DFT results

zinc-blende ZnS (space group F-43m) | PBEsol | G_H: 34.95 GPa | E_Hill: 91.36 GPa | elastic stiffness constant C11: 107.1 GPa | elastic stiffness constant C12: 64.89 GPa | elastic stiffness constant C44: 48.98 GPa [measured: shear modulus = 31.5 GPa (sphalerite, 298 K, isotropic average), Young's modulus = 74.5 GPa (zinc blende), C11 = 106.7 GPa (zincblende), C12 = 65.1 GPa (cubic, single crystal, 193 K), C44 = 46.2 GPa (cubic ZnS structure)]
tetragonal PrPd2Sb2 (space group I4/mmm) | MACE-MPA-0 (machine-learned potential) | G_H: 22.49 GPa | E_Hill: 61.70 GPa | elastic stiffness constant C11: 100.5 GPa | elastic stiffness constant C12: 66.05 GPa | elastic stiffness constant C13: 67.59 GPa | elastic stiffness constant C33: 122.8 GPa
LiZnVS4 (space group I-4), at 0.5 GPa | PBE | G_H: 11.56 GPa | E_Hill: 30.05 GPa | elastic stiffness constant C11: 35.03 GPa | elastic stiffness constant C12: 12.83 GPa | elastic stiffness constant C13: 22.64 GPa
cubic NbWMoNi (space group F-43m) | MACE-MPA-0 (machine-learned potential) | G_H: 42.32 GPa | E_Hill: 119.7 GPa | elastic stiffness constant C11: 252.3 GPa | elastic stiffness constant C12: 223.5 GPa | elastic stiffness constant C44: 83.69 GPa | polycrystalline Poisson's ratio ν (Hill average): 0.414
cubic GeTe (space group Fm-3m) | PBE | G_H: 41.93 GPa | E_Hill: 98.01 GPa | elastic stiffness constant C11: 150.0 GPa | elastic stiffness constant C12: -1.02 GPa | elastic stiffness constant C44: 27.66 GPa [measured: GeTe (R3m): shear modulus = 20 GPa (resonant ultrasound spectroscopy at room temperature); GeTe (rhombohedral, R3m): Young's modulus = 58.5 GPa (ceramic, 300 K, derived from ultrasonic sound velocities)]
rhombohedral ordered Hf0.2Zr0.8S2 (space group R-3m) | MACE-MPA-0 (machine-learned potential) | G_H: 58.76 GPa | E_Hill: 143.5 GPa | elastic stiffness constant C11: 272.4 GPa | elastic stiffness constant C12: 49.98 GPa | elastic stiffness constant C13: 8.90 GPa | elastic stiffness constant C33: 141.9 GPa
orthorhombic ZnPdO2 (space group Pmna) | SevenNet-0 (machine-learned potential) | G_H: 28.05 GPa | E_Hill: 78.55 GPa | polycrystalline Poisson's ratio ν (Hill average): 0.401 | isotropic aggregate V_P: 5.031 km/s | aggregate shear-wave velocity V_S: 2.050 km/s | elastic-constant Debye temperature T_D: 296.3 K
trigonal TaSiC2 (space group P3m1) | MACE-MPA-0 (machine-learned potential) | G_H: 53.83 GPa | E_Hill: 146.0 GPa | elastic stiffness constant C11: 256.1 GPa | elastic stiffness constant C12: 102.8 GPa | elastic stiffness constant C13: 142.4 GPa | elastic stiffness constant C33: 238.3 GPa
hexagonal Al3P3N8 (space group P-6) | SevenNet-l3i5 (machine-learned potential) | G_H: 87.72 GPa | E_Hill: 228.1 GPa | elastic stiffness constant C11: 306.5 GPa | elastic stiffness constant C12: 149.9 GPa | elastic stiffness constant C13: 88.92 GPa | elastic stiffness constant C33: 451.4 GPa
BaSrBi6 (space group P4/mmm) | PET-OMAD-S (machine-learned potential) | G_H: 19.00 GPa | E_Hill: 50.08 GPa | elastic stiffness constant C11: 63.29 GPa | elastic stiffness constant C12: 37.96 GPa | elastic stiffness constant C13: 36.99 GPa | elastic stiffness constant C33: 62.09 GPa
hexagonal ZrSiC2 (space group P63mc) | MACE-MPA-0 (machine-learned potential) | G_H: 34.46 GPa | E_Hill: 95.86 GPa | elastic stiffness constant C11: 202.8 GPa | elastic stiffness constant C12: 119.8 GPa | elastic stiffness constant C13: 113.4 GPa | elastic stiffness constant C33: 221.1 GPa
RuV3O8 (space group Cmmm) | CHGNet 0.3.0 (machine-learned potential) (remark: doubtful: it relaxed to a cell whose proportions differ from the given one's by over 8%) | G_H: 54.44 GPa | E_Hill: 148.8 GPa | polycrystalline Poisson's ratio ν (Hill average): 0.366 | isotropic aggregate V_P: 7.156 km/s | aggregate shear-wave velocity V_S: 3.288 km/s | elastic-constant Debye temperature T_D: 503.8 K
A-La2O3 | PET-OMat-S+D3(BJ) (machine-learned potential) | G_H: 40.72 GPa | E_Hill: 109.5 GPa | elastic stiffness constant C11: 207.4 GPa | elastic stiffness constant C12: 124.6 GPa | elastic stiffness constant C13: 83.02 GPa | elastic stiffness constant C33: 124.8 GPa
orthorhombic WTiSiGe (space group Pmm2) | PET-MAD-S 1.6 (machine-learned potential) | G_H: 64.55 GPa | E_Hill: 169.1 GPa | polycrystalline Poisson's ratio ν (Hill average): 0.309 | isotropic aggregate V_P: 5.064 km/s | aggregate shear-wave velocity V_S: 2.660 km/s | elastic-constant Debye temperature T_D: 358.1 K
cubic ordered In0.75Ga0.25N (space group P-43m) | PET-OMAD-S (machine-learned potential) | G_H: 60.15 GPa | E_Hill: 157.9 GPa | elastic stiffness constant C11: 188.2 GPa | elastic stiffness constant C12: 117.0 GPa | elastic stiffness constant C44: 85.50 GPa | polycrystalline Poisson's ratio ν (Hill average): 0.313
tetragonal Li2TaNbO6 (space group P4mm) | PBE | G_H: 62.04 GPa | E_Hill: 158.3 GPa | elastic stiffness constant C11: 299.1 GPa | elastic stiffness constant C12: 46.46 GPa | elastic stiffness constant C13: 74.63 GPa
monoclinic Ag2PdSn (space group Pm) | MACE-MPA-0 (machine-learned potential) | G_H: 20.69 GPa | E_Hill: 57.25 GPa
LiNbO3-type MnSnO3 | rigid-ion Morse (force field) | G_H: 90.31 GPa | E_Hill: 229.4 GPa
hexagonal Cr4GaInC2 (space group P-6m2) | PET-OMat-S (machine-learned potential) | G_H: 90.97 GPa | E_Hill: 224.2 GPa | elastic stiffness constant C11: 248.2 GPa | elastic stiffness constant C12: 66.06 GPa | elastic stiffness constant C13: 93.25 GPa | elastic stiffness constant C33: 257.6 GPa
rhombohedral Mn3Co2O5 (space group R-3m) | rigid-ion Morse (force field) | G_H: 81.36 GPa | E_Hill: 204.3 GPa | elastic stiffness constant C11: 246.9 GPa | elastic stiffness constant C12: 88.36 GPa | elastic stiffness constant C13: 82.13 GPa | elastic stiffness constant C33: 255.9 GPa
Ti2AgCu3 (space group P3m1) | EAM (force field) | G_H: 32.57 GPa | E_Hill: 88.63 GPa | elastic stiffness constant C11: 144.4 GPa | elastic stiffness constant C12: 97.58 GPa | elastic stiffness constant C13: 70.08 GPa | elastic stiffness constant C33: 190.5 GPa
hexagonal MoPb2 (space group P6222) | PET-MAD-S 1.6 (machine-learned potential) | G_H: 48.14 GPa | E_Hill: 123.6 GPa | elastic stiffness constant C11: 145.7 GPa | elastic stiffness constant C12: 51.54 GPa | elastic stiffness constant C13: 70.96 GPa | elastic stiffness constant C33: 192.8 GPa
CsCl-type TlBr (space group Pm-3m) | PET-MAD-S 1.6 (machine-learned potential) | G_H: 8.02 GPa | E_Hill: 21.29 GPa | elastic stiffness constant C11: 38.10 GPa | elastic stiffness constant C12: 11.68 GPa | elastic stiffness constant C44: 5.68 GPa | polycrystalline Poisson's ratio ν (Hill average): 0.327 [measured: shear modulus = 8.7 GPa, Young's modulus = 23 GPa, C11 = 37.6 GPa (cubic, single crystal, 298 K), C12 = 14.8 GPa (single crystal, 293 K, ultrasonic), C44 = 7.54 GPa (cubic, single crystal, 298 K), Poisson's ratio = 0.32]
CdTe | PBEsol | G_H: 14.03 GPa | E_Hill: 37.83 GPa | elastic stiffness constant C11: 52.74 GPa | elastic stiffness constant C12: 35.75 GPa | elastic stiffness constant C44: 19.65 GPa [measured: shear modulus = 14.2 GPa, Young's modulus = 37 GPa (zincblende), C11 = 53.5 GPa (cubic), C12 = 36.8 GPa (cubic, single crystal), C44 = 19.9 GPa (cubic, single crystal)]